First-principles data

GeBiTe3 (R-3, #148) was studied in r2SCAN+D3(BJ), where its orientationally averaged effective hole mass (harmonic average) equals 0.502 m0.

AgIn5 (P4/mmm) was studied in vdW-DF3-opt2, where its formation energy equals 0.01 eV per atom.

In2TaTi3 (P4/mmm, #123) (pressure: 7.5 GPa) was studied in MACE-MPA-0 (machine-learned potential), where its V/N equals 17.8 Å3/atom.

Within PBEsol+D3(BJ)-ATM, ordered In0.5Al0.5Sb0.25As0.75 (P-4m2, #115) is found to have a bulk modulus of 64 GPa.

Within DFT (r2SCAN), FeV (Pm-3m) (remark: doubtful) is found to have a magnetic moment per atom of 0.40 μ_B/atom. Experiment gives FeV (Pm-3m) a saturation moment per atom of 0.41 μB (saturation magnetisation).

Al2MgSe4 (I-42m, #121) was studied in DFT (r2SCAN), where its electron effective mass equals 0.22 m0.

Within DFT (r2SCAN), Al8LaZn3 (P3m1, #156) is found to have a formation energy of 0.04 eV per atom.

Within DFT (r2SCAN), SrGa2Ge2O8 (P-3) is found to have an electron effective mass of 0.40 m0.